First-principles data

[r2SCAN+rVV10] rhombohedral TlGe3SbTe5 (space group R3m): ρ = 6.67 g cm⁻³, E_hull (compound itself excluded from the hull) = 26 meV per atom, atomisation energy per atom = 3.08 eV/atom
[r2SCAN] tetragonal Ta3Be2 (space group P4/mbm): net spin moment = 0.00 μ_B/atom
[r2SCAN] tetragonal HoTiSi (space group P4/nmm): atomic volume = 20.3 Å3/atom
[r2SCAN] rhombohedral Ac6IrO12 (space group R-3), (21-31) face: surface energy per unit area = 0.72 J/m2
[r2SCAN] tetragonal Cu2AlSi2 (space group P4/nmm): heat of formation = 0.13 eV/atom
[r2SCAN] orthorhombic HfTi3N (space group Pmn2_1), (011) face: surface energy per unit area = 2.37 J/m2
[r2SCAN] orthorhombic YCu2 (space group Imma), (112) face: surface energy per unit area = 1.37 J/m2
[r2SCAN] monoclinic LiMgGe (space group C2/c), non-spin-polarized: heat of formation = -0.34 eV/atom
[B3LYP] tetragonal Zn2GeS4 (space group I-42m): electronic part of the relative permittivity (εel) = 5.10, frequency of the lowest Γ-point optical mode = 98 cm-1, max. Gamma-point phonon frequency (incl. LO/TO splitting) = 401 cm-1
[HSE06] monoclinic NaMnF4 (space group P2_1/c) (remark: the magnetic order is undecided): net spin moment = 0.67 μ_B/atom
[r2SCAN+U] orthorhombic ZnFeF4 (space group Cmmm): max. atomic moment = 3.47 Bohr magnetons, volume magnetization μ0M = 0.00 T, energy by which FM order is favored over the best competing order = -1 meV per magnetic atom
[PBEsol] rhombohedral Hf5Al2C3 (space group R-3m), wavelength: 633, thickness: 10: CIE b* = -4, CIE 1976 a,b chroma = 4, planar-surface αs = 49 %, light transmittance τv of a layer of thickness 10 nm under daylight illumination = 32 %, width of the photon-energy interval showing hyperbolic behaviour = 0.00 eV, difference in reflectivity between polarization directions at a wavelength of 633 nm = 11 points
[isotropic Eliashberg theory in r2SCAN] monoclinic Ca5Cu2 (space group C2/c): Tc from the isotropic Eliashberg equations using r2SCAN with any SOC correction applied = 0.0 K
[r2SCAN] rhombohedral TiNb3O6 (space group R-3): shear modulus = 80 GPa, Young's modulus (Y) = 206 GPa
[r2SCAN] monoclinic Ti4V3 (space group P2_1/m), (104) face: surface energy per unit area = 2.05 J/m2
[r2SCAN+rVV10] Sc2CBr2 (space group R-3m), (0001) surface: surface energy per unit area = 0.14 J/m2
[r2SCAN+rVV10] trigonal InGeTe3 (space group P-31m): incompressibility = 27 GPa
[r2SCAN] monoclinic Ca2InPN4 (space group P2_1): atomic volume = 13.5 Å3/atom
[PBEsol] B11 TiCu: atomic volume = 13.8 Å3/atom; vs experimental value: volume 14.22 Å³/atom (diffraction)
[r2SCAN0] trigonal Mg2CdO3 (space group P-3m1): atomic volume = 10.3 Å3/atom
[r2SCAN+rVV10] sphene (calcium titanosilicate) (space group C2/c): incompressibility = 140 GPa; vs experimental value: bulk modulus 131.4 GPa (titanite A2/a, isothermal, high-pressure A2/a phase, fit to data above 3.6 GPa, K' fixed at 4, high-pressure X-ray diffraction)
[strained cells' levels (r2SCAN, without spin-orbit coupling)] tetragonal BeZnSi2P4 (space group I-4), temperature: 600, bands: hse06, carriers: holes, doping: 19: valence-band deformation potential = 2.0 eV
[r2SCAN+rVV10] Li2ZnS2 (space group P3m1) (remark: without LO-TO splitting): highest phonon wavenumber at q = 0 (without LO–TO splitting) = 462 cm-1
[AMSET without the carriers' screening of phonons (r2SCAN's bands fitted to HSE06's, with spin-orbit coupling)] hexagonal scandium oxysulphide (space group P6_3/mmc): AMSET-calculated electron mobility μe at 600 K = 13 cm²/Vs, AMSET-calculated power factor (PF) at 600 K, maximised over electron concentration = 5.5 μW/(cm K²), n-type Seebeck coefficient S (10¹⁹ cm⁻³, 600 K, AMSET) = -365 μV K⁻¹, maximum n-type thermoelectric figure of merit at 600 K for an assumed κL = 0.27, AMSET electron mobility along the second-best axis at 600 K = 14 cm²/Vs, inverse electron lifetime due to polar phonons in the impurity-free crystal at 600 K = 175.5 per ps